Simulation summary

Crystal & Space group & Method & Incompressibility [GPa] & experiment \\
\hline
L12 Ti$_{3}$Al & Pm$\bar{3}$m & PET-OMAD-S (machine-learned potential) & 104 & Ti3Al (P63/mmc): bulk modulus 113 GPa \\